DFT results

HfSiO4 (space group F-43m) | rev-vdW-DF2 | volume per atom: 23.0 A^3/atom; vs expt.: HfSiO4 (I41/amd): volume = 10.73 Å³/atom (diffraction)
rutile SnO2 (space group P42/mnm), +1.2% biaxial strain in the (110) plane | rigid-ion Morse (force field) | volume per atom: 12.2 A^3/atom; vs expt.: unstrained SnO2 (P42/mnm): volume = 11.97 Å³/atom (diffraction)
TaGeSi (space group I4mm), biaxially strained by +0.75% in the (001) plane | PET-OMAD-S (machine-learned potential) | volume per atom: 15.3 A^3/atom
ScInO3 (space group R3c) | CHGNet 0.3.0 (machine-learned potential) | volume per atom: 12.6 A^3/atom